{"formula": "MnAu2Al intermetallic", "sg": "Pmmm, No. 47", "xc": "TM", "magnetization M [μ_B/atom]": 0.00, "experimental value": "MnAu2Al (L2_1, Fm-3m): saturation moment per atom = 1.05 μB"}
{"formula": "cesium lead cobalt hydride CsPbCoH6", "sg": "Cm, No. 8", "xc": "MGGAC", "remark": "doubtful", "average electron effective mass [m_0]": 1.04}
{"formula": "La2PbI2", "sg": "R-3m", "case": "-0.5% biaxial strain in the (001) plane", "xc": "PBEsol+D3(BJ)", "remark": "doubtful: the gap is so narrow that the bands may be inverted", "hole eff. mass (directional harmonic avg.) [m_0]": 0.579}
{"formula": "C4H10N2O4", "sg": "Pccn, No. 56", "case": "-1% biaxial strain in the (010) plane", "xc": "HSE06+D3(BJ)", "average electron effective mass [m_0]": 2.95}
{"formula": "magnesium zinc telluride MgZn3Te4", "sg": "P-43m, No. 215", "xc": "HISS", "elastic constant C44 [GPa]": 29.22, "VRH Poisson's ratio": 0.300, "polycrystalline longitudinal sound velocity [km s⁻¹]": 3.894, "polycrystalline shear wave velocity [km s⁻¹]": 2.081, "θ_D^el [K]": 223.4}
{"formula": "Ca2PdAu3In2", "sg": "P3m1", "case": "+1% biaxial strain in the (0001) plane", "xc": "DFT-r2SCAN", "ε_⊥ (normal to the (0001) plane) [%]": -0.908}
{"formula": "V5W2Cr intermetallic", "sg": "I4/mmm, No. 139", "case": "at 12 GPa", "xc": "DFT-r2SCAN", "mean atomic volume [Å³ per atom]": 13.0}
{"formula": "PtZn3", "sg": "I4/mmm", "xc": "vdW-DF-cx", "density of states within about 0.2 eV of the Fermi energy [states/eV per atom]": 0.230, "Fermi-surface average of v_F [10⁵ m/s]": 9.941, "Hill shear modulus [GPa]": 56.48, "Young's modulus (Voigt–Reuss–Hill average) [GPa]": 151.3, "elastic constant C11 [GPa]": 197.2, "elastic constant C12 [GPa]": 167.3}
{"formula": "β-SnS", "sg": "Cmcm, No. 63", "case": "+1.6% uniaxial strain along [010], other dimensions held", "xc": "rev-vdW-DF2", "50th-percentile optical transition energy [eV]": 2.519, "strain energy [meV atom⁻¹]": 0.864, "uniaxial stress σ (positive in tension) [GPa]": 0.810}
{"formula": "C8H7NO2", "sg": "P21", "xc": "r²SCAN+D3(BJ)", "computed band gap E_g [eV]": 2.71}
{"formula": "double perovskite Ca2CoWO6", "case": "spins ferromagnetic", "xc": "DFT-HSE06", "largest atomic spin magnetic moment [μ_B]": 2.722}
{"formula": "Pt2PdTeSe5", "sg": "Cm, No. 8", "xc": "DFT-HSE06", "remark": "doubtful", "density of states within about 0.2 eV of the Fermi energy [states/eV per atom]": 0.174}
{"formula": "vanadium chromium gallium boride VCr2GaB4", "sg": "Pmmm, No. 47", "xc": "DFT-r2SCAN", "θ_D^el [K]": 798.2}
{"formula": "Mg2Au2Ga intermetallic", "sg": "Immm, No. 71", "xc": "DFT-r2SCAN", "density of states within about 0.2 eV of the Fermi energy [states/eV per atom]": 0.260}
{"formula": "Mn2FeCoNi2 intermetallic", "sg": "P3m1, No. 156", "xc": "DFT (LDA)", "magnetization M [μ_B/atom]": 1.92}
{"formula": "α-cristobalite SiO2", "sg": "P41212, No. 92", "case": "+3% shear strain between [001] and [110]", "xc": "DFT-HSE06", "average electron effective mass [m_0]": 0.55, "experimental value": "SiO2 (amorphous): electron mass = 0.5 m_e (film, tunnelling effective mass, thermally grown thin oxide, Fowler-Nordheim tunnelling)"}
{"formula": "CaPS3", "sg": "R-3", "case": "+4.5% uniaxial strain along [1-100]", "xc": "PET-OMat-S+D3(BJ) (machine-learned potential)", "mean atomic volume [Å³ per atom]": 23.1}
{"formula": "indium gallium arsenide In3GaAs4", "sg": "Amm2, No. 38", "xc": "DFT-PBEsol", "mean atomic volume [Å³ per atom]": 28.3}
{"formula": "zinc titanium telluride ZnTi2Te4", "sg": "C2/m, No. 12", "xc": "HSEsol+SOC", "mean atomic volume [Å³ per atom]": 23.6}
{"formula": "AgBC4N4", "sg": "P-43m", "case": "-0.8% uniaxial strain along [001]", "xc": "DFT-HSE06", "computed band gap E_g [eV]": 6.05}
{"formula": "CrFe2Ru", "sg": "I-4m2", "xc": "PET-OMat-S (machine-learned potential)", "Hill shear modulus [GPa]": 77.60, "Young's modulus (Voigt–Reuss–Hill average) [GPa]": 157.0, "energy difference ΔE with respect to the I4/mmm phase [meV atom⁻¹]": 5.89, "VRH Poisson's ratio": 0.012, "polycrystalline longitudinal sound velocity [km s⁻¹]": 4.118, "polycrystalline shear wave velocity [km s⁻¹]": 2.895}
{"formula": "AlB4N5", "sg": "I-4m2, No. 119", "case": "-1.5% biaxial strain in the (100) plane, other dimensions held", "xc": "DFT (LDA)", "average electron effective mass [m_0]": 0.51}
{"formula": "Cu2ZnSnS4", "sg": "Pmn21", "xc": "BLYP", "remark": "doubtful: it includes the strain energy of another functional's geometry", "enthalpy of formation [eV per atom]": -0.50, "experimental value": "Cu2ZnSnS4 (I-4): formation enthalpy = -467.6 kJ/mol, or -0.6058 eV/atom"}
{"formula": "Mg5RhZn intermetallic", "sg": "P4/mmm, No. 123", "xc": "HSE12s", "incompressibility [GPa]": 52}
{"formula": "Al4GeSb2Se", "sg": "I-42m", "xc": "PBE0", "computed smallest valence-to-conduction band gap at the same k-point [eV]": 1.969}
{"formula": "MnNiAl2 intermetallic", "sg": "P4/mmm, No. 123", "xc": "RPA@PBEsol", "remark": "doubtful: it includes the strain energy of another functional's geometry", "enthalpy of formation [eV per atom]": -0.42}
{"formula": "Sb2S3", "sg": "R-3c", "xc": "DFT-r2SCAN", "mean atomic volume [Å³ per atom]": 28.1, "experimental value": "Sb2S3 (Pnma): volume = 24.30 Å³/atom (diffraction)"}
{"formula": "C4H11NO2", "sg": "P21/c, No. 14", "case": "at 4.5 GPa", "xc": "HSE06+D3(BJ)", "computed smallest valence-to-conduction band gap at the same k-point [eV]": 7.145, "hole eff. mass (directional harmonic avg.) [m_0]": 1.379}
{"formula": "In2Zr2Se3S3", "sg": "Pm, No. 6", "xc": "DFT (LDA)", "density of states within about 0.2 eV of the Fermi energy [states/eV per atom]": 0.556}
{"formula": "sodium lithium iron hydride Na2LiFeH6", "sg": "P-3m1, No. 164", "case": "spins parallel", "xc": "LDA (VWN)", "magnetization M [μ_B/atom]": 0.10}
{"formula": "beryllium copper lead selenide BeCu2PbSe4", "sg": "Ama2, No. 40", "case": "+3% shear strain between [010] and [001]", "xc": "DFT-HSE06", "computed band gap E_g [eV]": 0.00}
{"formula": "PrAgAl3 intermetallic", "sg": "I4mm, No. 107", "case": "+0.75% biaxial strain in the (100) plane", "xc": "BEEF-vdW", "magnetization M [μ_B/atom]": 0.47}